Calculated properties

Task: estimate the LAK result for cubic Eu1 Hf1 K1 Mo1 O6 (#216).
Answer: highest spin magnetic moment among all atomic sites 6.403 Bohr magnetons

When Br3 Fe1 (R-3) is measured, the ordered moment is 4.9 μB (single crystal, for Fe, 4.8 K, single-crystal neutron diffraction).
Task: estimate the rVV10 result for rhombohedral Br3 Fe1 (#148).
Answer: highest spin magnetic moment among all atomic sites 3.596 Bohr magnetons

Q: What does PBE give for monoclinic Co3 F8 Zn1 (#10) (+3% strain along [010], no Poisson relaxation)?
A: The highest spin magnetic moment among all atomic sites is 2.710 Bohr magnetons, the strain-induced change in total energy is 5.162 meV atom⁻¹ and the axial stress under uniaxial loading (tensile positive) is 5.149 GPa.

Q: What does r2SCAN give for tetragonal In1 O4 V2 (#141)?
A: The highest spin magnetic moment among all atomic sites is 2.180 Bohr magnetons.